Computed values

crystal	space group	case	method	remark	result	experimental value
PtNi	R-3m	-	GAM	-	density of states within about 0.2 eV of the Fermi level 1.629 states/eV per atom; mean Fermi velocity 2.971 10⁵ m/s; spin polarisation near the Fermi level -76.93 %; largest spin moment on one atom 0.859 μB	Ni0.5Pt0.5 (alloy, Fm-3m): ordered moment 0.28 μB (for Ni, magnetic diffuse neutron scattering)
AuCd5	P-62m	-	r2SCAN	-	density of states within about 0.2 eV of the Fermi level 0.199 states/eV per atom	-
RuRh2Al3	P4/mmm	-	PBEsol	-	density of states within about 0.2 eV of the Fermi level 0.270 states/eV per atom; shear modulus (Hill average) 122.9 GPa; Young's modulus (Hill average) 309.5 GPa; elastic constant C11 376.5 GPa; elastic constant C12 131.4 GPa; elastic constant C13 134.0 GPa	-
TaNb$_2$	No. 63	-	PBEsol	-	density of states within about 0.2 eV of the Fermi level 1.465 states/eV per atom; shear modulus (Hill average) 46.79 GPa; Young's modulus (Hill average) 129.8 GPa; Poisson's ratio (Hill average) 0.387; longitudinal speed of sound in a polycrystal 4.683 km/s; transverse speed of sound in a polycrystal 2.012 km/s	-
BaPt$_3$Ge$_2$	No. 191	-	HSE06	doubtful	density of states within about 0.2 eV of the Fermi level 0.542 states/eV per atom	-
Ta2Pd3Ag	P4mm	-	BEEF-vdW	-	density of states within about 0.2 eV of the Fermi level 0.649 states/eV per atom	-
Hf$_2$CrMn$_3$	No. 166	uniaxial ε_[1$\bar{1}$00] = +1.5%, ε$_⊥$ = 0	r2SCAN	doubtful	density of states within about 0.2 eV of the Fermi level 0.647 states/eV per atom; spin polarisation near the Fermi level 0.83 %; largest spin moment on one atom 2.841 μB; energy relative to the unstrained cell 2.498 meV/atom; uniaxial stress, positive in tension 3.146 GPa	-
VTaCB	No. 187	-	LDA	-	density of states within about 0.2 eV of the Fermi level 0.348 states/eV per atom; mean Fermi velocity 4.255 10⁵ m/s	-
TaNi$_2$In	No. 225	-	r2SCAN+rVV10	-	density of states within about 0.2 eV of the Fermi level 0.531 states/eV per atom; mean Fermi velocity 3.914 10⁵ m/s	-
Pd2HgCu3	P4/mmm	-	optB86b-vdW	-	density of states within about 0.2 eV of the Fermi level 0.292 states/eV per atom	-
ReB$_2$	No. 166	-1.6% isotropic strain within the (10$\bar{1}$0) plane	LDA	-	density of states within about 0.2 eV of the Fermi level 0.274 states/eV per atom	-
CaCuGa$_6$	No. 123	-	PBEsol	-	density of states within about 0.2 eV of the Fermi level 0.204 states/eV per atom	-
Zr$_2$PdAs$_3$	No. 115	-	HSE06	-	density of states within about 0.2 eV of the Fermi level 0.315 states/eV per atom	-
ScMg$_3$	No. 194	-	r2SCAN	-	density of states within about 0.2 eV of the Fermi level 0.865 states/eV per atom	-
Cu$_2$In	No. 63	+1% isotropic strain within the (001) plane	r2SCAN+D3(BJ)-ATM	-	density of states within about 0.2 eV of the Fermi level 0.266 states/eV per atom; energy relative to the unstrained cell 0.892 meV/atom; mean in-plane stress, positive in tension 0.989 GPa	-
LaAu$_2$Si$_2$	No. 139	-	PBEsol	-	density of states within about 0.2 eV of the Fermi level 0.273 states/eV per atom	-
Ca$_2$Mn$_4$PbGe$_3$	No. 38	keeping the Ba$_2$Mn$_4$PbGe$_3$ lattice	PBEsol	doubtful	density of states within about 0.2 eV of the Fermi level 0.582 states/eV per atom	-
Ni$_5$GeAl	No. 123	-	HSE06	doubtful: it relaxed to a cell whose proportions differ from the given one's by over 8%	density of states within about 0.2 eV of the Fermi level 0.300 states/eV per atom	-
WFe$_3$Si$_2$	No. 123	-	HSE12	-	density of states within about 0.2 eV of the Fermi level 0.237 states/eV per atom	-
Mo$_3$Co$_3$Al$_2$	No. 155	at 12 gigapascals	r2SCAN+rVV10	-	density of states within about 0.2 eV of the Fermi level 0.797 states/eV per atom	-
MAX-phase Mn$_2$GaC	-	-	r2SCAN+SOC	-	density of states within about 0.2 eV of the Fermi level 0.381 states/eV per atom; largest spin moment on one atom 2.676 μB; largest orbital moment on one atom, in size 0.013 μB	Mn2GaC (P63/mmc): ordered moment 1.51 μB (film, 150 nm, for Mn, 300 K, neutron diffraction)
CdSc$_2$ZrO	No. 123	-	mBEEF	-	density of states within about 0.2 eV of the Fermi level 0.560 states/eV per atom	-
Ag$_4$Al$_3$	No. 71	+2% isotropic strain within the (001) plane	PBEsol	-	density of states within about 0.2 eV of the Fermi level 0.291 states/eV per atom; energy relative to the unstrained cell 5.929 meV/atom; mean in-plane stress, positive in tension 2.932 GPa	-
NiCu2Al	F-43m	-	r2SCAN	-	density of states within about 0.2 eV of the Fermi level 0.383 states/eV per atom; mean Fermi velocity 8.458 10⁵ m/s	-